Y6SbTe3S2 [C2/m], (010) surface, 18.5 Å film
functional: HISS
calculated energy gap: 0.00 eV

BaPdIn [P213]
functional: TM
calculated energy gap: 0.00 eV

CuInSn(101) surface [P42/mmc], 7.3-Å-thick slab
functional: vdW-DF-cx
calculated energy gap: 0.00 eV

Ba2SrGe6(100) surface [Immm], 7.0-Å-thick slab
functional: PBEsol
calculated energy gap: 0.00 eV

NiCuS4 [C2/c]
functional: HSE06
calculated energy gap: 0.00 eV

PtVMoSe6 [Cm], nanosheet, layer count 2
functional: vdW-DF-cx
calculated energy gap: 0.00 eV

CrRu2(100) surface [Pnma], 7.7-Å-thick slab
functional: LDA
calculated energy gap: 0.00 eV

Rh2NiZn3 [P-3m1]
functional: BEEF-vdW
calculated energy gap: 0.00 eV

Zr2NbRh(110) surface [P4/mmm], 11.6-Å-thick slab
functional: HSE06
calculated energy gap: 0.00 eV

CoIn [P6/mmm], (10-10) surface, 10.4 Å film
functional: HISS
calculated energy gap: 0.00 eV

NaGaO2(110) surface [I-42d], 3.7-Å-thick slab
functional: HSE06
calculated energy gap: 4.53 eV

VGe2(100) surface [I4/mmm], 6.5-Å-thick slab
functional: r2SCAN
calculated energy gap: 0.00 eV

Zr2CoGe(001) surface [P21/m], 20.6-Å-thick slab
functional: r2SCAN+rVV10
calculated energy gap: 0.00 eV

TiGe2(0001) surface [P6222], 11.3-Å-thick slab
functional: HSE06
calculated energy gap: 0.00 eV
observed: bulk TiGe2 (Fddd): band gap 0 eV (metallic, no gap)

Nb3W(0001) surface [R-3m], 5.6-Å-thick slab
functional: LDA
calculated energy gap: 0.00 eV

Hf4PtS10 [C2/m]
functional: vdW-DF-C09
calculated energy gap: 1.06 eV

AgHg2BSe4 [I-4]
functional: HSE06
calculated energy gap: 0.63 eV

KMnO4, (001) surface slab, thickness t ≈ 11 Å
functional: HISS
calculated energy gap: 3.74 eV

Li2ZrCoCu2Al3 [Amm2]
functional: HISS+SOC
calculated energy gap: 0.00 eV

BeCd2SeTe2(010) surface [Imm2], 8.5-Å-thick slab
functional: HSE06
calculated energy gap: 2.02 eV

CaNiIn2, (001) surface slab, roughly 8 Å in thickness, outermost In sites occupied by Sn
functional: HSE06
calculated energy gap: 0.00 eV

Sc2Ni3Zn(10-10) surface [P63/mmc], 12.9-Å-thick slab
functional: optB88-vdW
calculated energy gap: 0.00 eV

MgCuSTe [Cc]
functional: PBEsol
calculated energy gap: 0.00 eV

RbNbCl6(11-20) surface [R-3m], 19.2-Å-thick slab
functional: PBEsol
remark: doubtful: this method may have relaxed the cell to another structure than the given one
calculated energy gap: 2.15 eV

MoRh5Ga4 [P4/mmm]
functional: HSE06
calculated energy gap: 0.00 eV

K2PdH3Cl [Amm2]
functional: HSE06
calculated energy gap: 3.60 eV

BaCoSi2, (100) surface slab, ca. 10 Å thick, in the ordered crystal's own setting, outermost Ba sites occupied by Ca
functional: HSE06
calculated energy gap: 0.00 eV

YCuSb2(100) surface [P4/nmm], 10.6-Å-thick slab
functional: r2SCAN
calculated energy gap: 0.00 eV

Cs2SnCl2I2 [I4/mmm]
functional: TM
calculated energy gap: 1.61 eV
observed: optical gap 2.62 eV

CaRhP [P213]
functional: r2SCAN
calculated energy gap: 0.00 eV

WReS4 [Pmmn]
functional: vdW-DF-cx
calculated energy gap: 0.00 eV

BaCuCoF6(100) surface [C2], 5.6-Å-thick slab
functional: HSE06
calculated energy gap: 2.66 eV